With r2SCAN, we obtain for Sr₃ZnO₄ [I4̄2m, #121] a density ρ of 4.903 g/cm3, an average nearest-neighbor distance of 2.174 Å, a length of lattice vector a of 5.989 Å, a lattice constant c of 7.407 Å and a mean distance between the strontium site and the 4 closest atoms of 2.428 Å.

Calculations on Ge3Se4O2 [P1] with HSE06 yield a density ρ of 4.446 g/cm3, an average nearest-neighbor distance of 2.035 Å, a length of lattice vector a of 5.963 Å, a b of 6.032 Å, a lattice constant c of 6.769 Å and a mean nearest-neighbour (NN) distance of oxygen for a coordination number of 2 of 1.773 Å.

With r2SCAN, we obtain for SrMg3Ge2 [Pn-3m] a density ρ of 3.232 g/cm3, an average nearest-neighbor distance of 2.944 Å, a length of lattice vector a of 6.798 Å, a mean nearest-neighbour (NN) distance of magnesium for a coordination number of 4 of 2.944 Å and a mean nearest-neighbour (NN) distance of strontium for a coordination number of 4 of 2.944 Å.

With r2SCAN, we obtain for ordered Hg₀.₂₅Cd₀.₇₅Te [Pmm2, #25] a density ρ of 6.161 g/cm3, an average nearest-neighbor distance of 2.840 Å, a length of lattice vector a of 4.648 Å, a b of 9.284 Å, a lattice constant c of 6.548 Å and a mean distance between the mercury site and the 4 closest atoms of 2.848 Å.

With r2SCAN, we obtain for MgAuPtAl [F4̄3m, #216] a density ρ of 11.75 g/cm3, an average nearest-neighbor distance of 2.730 Å, a length of lattice vector a of 6.305 Å and a mean distance between the gold site and the 8 closest atoms of 2.730 Å.

Experiment gives unstrained ZnO2 (Pa-3) a density of 5.5 g/cm³ (298 K). Calculations on cubic ZnO₂ (+3% biaxial strain parallel to (001)) with HSE06 yield a density ρ of 5.365 g/cm3, an average nearest-neighbor distance of 1.657 Å, a shortest O–X distance (X in the first shell) of 1.456 Å, a distance from oxygen to the furthest atom in its first coordination sphere of 1.456 Å and a (001) out-of-plane strain of -2.539 %.

Calculations on SnCd₄S₂Te₃ [R3m, #160] with HSE06 yield a density ρ of 5.179 g/cm3, an average nearest-neighbor distance of 2.727 Å, a length of lattice vector a of 4.409 Å, a lattice constant c of 58.02 Å and a mean distance between the tin site and the 4 closest atoms of 3.019 Å.

With HSE06, we obtain for Cs₃Br₂I [P3̄m1, #164] a density ρ of 3.592 g/cm3, an average nearest-neighbor distance of 3.726 Å, a length of lattice vector a of 5.298 Å, a lattice constant c of 13.04 Å and a mean distance between the bromine site and the 6 closest atoms of 3.698 Å.

Calculations on Zr₆Cr₃Ir₂Pd [Cmmm, #65] with r2SCAN yield a density ρ of 9.328 g/cm3, an average nearest-neighbor distance of 2.831 Å, a length of lattice vector a of 4.647 Å, a b of 13.92 Å, a lattice constant c of 6.572 Å and a mean distance between the palladium site and the 14 closest atoms of 3.041 Å.

With r2SCAN, we obtain for CaMgTi₂O₆ [R3, #146] a density ρ of 3.832 g/cm3, an average nearest-neighbor distance of 1.940 Å, a length of lattice vector a of 5.189 Å, a lattice constant c of 14.28 Å, a mean nearest-neighbour (NN) distance of magnesium for a coordination number of 6 of 2.115 Å and a mean nearest-neighbour (NN) distance of calcium for a coordination number of 6 of 2.346 Å.

Calculations on Hf2ZrVN2 [Pm] with r2SCAN yield a density ρ of 10.23 g/cm3, an average nearest-neighbor distance of 2.135 Å, a length of lattice vector a of 5.117 Å, a b of 3.151 Å, a lattice constant c of 5.322 Å and a lattice angle β of the conventional cell of 94.25 °.

With rVV10, we obtain for Ge₂NiF₆ [P3̄, #147] a density ρ of 4.169 g/cm3, an average nearest-neighbor distance of 1.991 Å, a length of lattice vector a of 5.888 Å, a lattice constant c of 4.217 Å and a mean distance between the germanium site and the 9 closest atoms of 2.687 Å.

Calculations on InGaNBi [Pmn2₁, #31] with r2SCAN yield a density ρ of 7.601 g/cm3, an average nearest-neighbor distance of 2.199 Å, a length of lattice vector a of 3.858 Å, a b of 7.105 Å, a lattice constant c of 6.496 Å and a mean distance between the bismuth site and the 4 closest atoms of 2.766 Å.

With r2SCAN, we obtain for Cu₂Rh₃Al₅ [P4/mmm, #123] a density ρ of 7.232 g/cm3, an average nearest-neighbor distance of 2.569 Å, a length of lattice vector a of 2.959 Å, a lattice constant c of 14.97 Å and a mean distance between the copper site and the 8 closest atoms of 2.565 Å.

In experiments on In (face-centred tetragonal, I4/mmm), the density is 7.3 g/cm³ (293 K). With PBEsol, we obtain for In [Cmcm, #63] a density ρ of 7.395 g/cm3, an average nearest-neighbor distance of 3.237 Å, a length of lattice vector a of 3.237 Å, a b of 6.013 Å, a lattice constant c of 5.298 Å and a mean distance between the indium site and the 12 closest atoms of 3.320 Å.

In the lab, unstrained AlN (P63mc) shows a density of 3.3 g/cm³ (ceramic, AlN > 97%). Calculations on B1 AlN (+0.5% biaxial strain parallel to (001)) with r2SCAN yield a density ρ of 4.122 g/cm3, an average nearest-neighbor distance of 2.009 Å, a shortest N–X distance (X in the first shell) of 2.009 Å, a distance from nitrogen to the furthest atom in its first coordination sphere of 2.027 Å and a (001) out-of-plane strain of -0.372 %.

With r2SCAN, we obtain for Ru₃Ir [Pmm2, #25] a density ρ of 15.06 g/cm3, an average nearest-neighbor distance of 2.652 Å, a length of lattice vector a of 2.710 Å, a b of 4.287 Å, a lattice constant c of 4.702 Å and a shortest Ru–X distance (X any atom) of 2.649 Å.

Calculations on Rb₄OBrI [I4mm, #107] with r2SCAN yield a density ρ of 3.482 g/cm3, an average nearest-neighbor distance of 2.982 Å, a length of lattice vector a of 5.498 Å, a lattice constant c of 17.82 Å and an average first-shell bond length around the Rb site of 2.728 Å.

With PBEsol, we obtain for ordered Cs₀.₅Rb₀.₅PbI₃ [Pmn2₁, #31] a density ρ of 5.410 g/cm3, an average nearest-neighbor distance of 3.285 Å, a length of lattice vector a of 4.744 Å, a b of 10.34 Å, a lattice constant c of 17.45 Å and a mean nearest-neighbour (NN) distance of cesium for a coordination number of 9 of 3.928 Å.

Calculations on Pb₂MgSe₃ [P3̄m1, #164] with PBEsol yield a density ρ of 7.268 g/cm3, an average nearest-neighbor distance of 2.907 Å, a length of lattice vector a of 4.157 Å, a lattice constant c of 10.31 Å and a mean distance between the magnesium site and the 6 closest atoms of 2.797 Å.

Calculations on ordered Sn₀.₇₅Ge₀.₂₅O [P1, #1] with r2SCAN+rVV10 yield a density ρ of 5.643 g/cm3, an average nearest-neighbor distance of 2.004 Å, a length of lattice vector a of 4.975 Å, a b of 5.264 Å, a lattice constant c of 5.539 Å and a mean nearest-neighbour (NN) distance of germanium for a coordination number of 3 of 1.906 Å.

With r2SCAN, we obtain for Ca₂Rh₃In [R3̄m, #166] a density ρ of 7.290 g/cm3, an average nearest-neighbor distance of 2.826 Å, a length of lattice vector a of 5.566 Å, a lattice constant c of 12.83 Å and a mean distance between the indium site and the 6 closest atoms of 2.675 Å.

Experimentally, SrCN2 (R-3m) has a = 3.973, c = 15.028 Å (293 K, diffraction). Calculations on β-SrCN₂ [R3̄m, #166] with HSE06 yield a density ρ of 3.063 g/cm3, an average nearest-neighbor distance of 1.580 Å, a length of lattice vector a of 3.986 Å, a lattice constant c of 15.09 Å and a mean distance between the strontium site and the 6 closest atoms of 2.637 Å.

Calculations on CaSrGaSi [Amm2, #38] with r2SCAN yield a density ρ of 3.429 g/cm3, an average nearest-neighbor distance of 2.878 Å, a length of lattice vector a of 4.155 Å, a b of 4.570 Å, a lattice constant c of 11.50 Å and a mean distance between the strontium site and the 7 closest atoms of 3.272 Å.

With PBEsol, we obtain for V3Mo3N4 [P4mm] a density ρ of 8.123 g/cm3, an average nearest-neighbor distance of 2.057 Å, a length of lattice vector a of 2.879 Å, a lattice constant c of 12.25 Å and a mean distance between the vanadium site and the 5 closest atoms of 2.055 Å.

Calculations on SrCuLaSe₃ [P2₁/m, #11] with r2SCAN yield a density ρ of 5.277 g/cm3, an average nearest-neighbor distance of 2.763 Å, a length of lattice vector a of 8.881 Å, a b of 4.180 Å, a lattice constant c of 9.102 Å and a lattice angle β of the conventional cell of 101.1 °.

Calculations on Y₂SiBr₂ [R3̄m, #166] with r2SCAN+D3(BJ) yield a density ρ of 4.254 g/cm3, an average nearest-neighbor distance of 2.889 Å, a length of lattice vector a of 4.098 Å, a lattice constant c of 29.45 Å and a mean distance between the silicon site and the 6 closest atoms of 2.851 Å.

Calculations on TaRu2 [I4/mmm] with r2SCAN yield a density ρ of 14.06 g/cm3, an average nearest-neighbor distance of 2.640 Å, a length of lattice vector a of 2.759 Å, a lattice constant c of 11.88 Å and a mean distance between the tantalum site and the 12 closest atoms of 2.844 Å.

With r2SCAN, we obtain for BaMgCu₂Al₂ [P3̄m1, #164] a density ρ of 4.388 g/cm3, an average nearest-neighbor distance of 2.752 Å, a length of lattice vector a of 4.371 Å, a lattice constant c of 7.838 Å and a mean distance between the copper site and the 7 closest atoms of 2.655 Å.

Calculations on Rb₂SrSnS₄ [I4̄2m, #121] with r2SCAN yield a density ρ of 3.556 g/cm3, an average nearest-neighbor distance of 2.711 Å, a length of lattice vector a of 8.018 Å, a lattice constant c of 7.345 Å and a mean distance between the rubidium site and the 14 closest atoms of 3.676 Å.

Calculations on Ca₂PH [P3̄m1, #164] with HSE06 yield a density ρ of 1.927 g/cm3, an average nearest-neighbor distance of 2.838 Å, a length of lattice vector a of 4.044 Å, a lattice constant c of 6.823 Å and a mean distance between the phosphorus site and the 6 closest atoms of 2.780 Å.

With r2SCAN, we obtain for TaSi₃CGe₃ [R3m, #160] a density ρ of 5.457 g/cm3, an average nearest-neighbor distance of 2.228 Å, a length of lattice vector a of 3.786 Å, a lattice constant c of 36.40 Å and a mean distance between the tantalum site and the 3 closest atoms of 2.187 Å.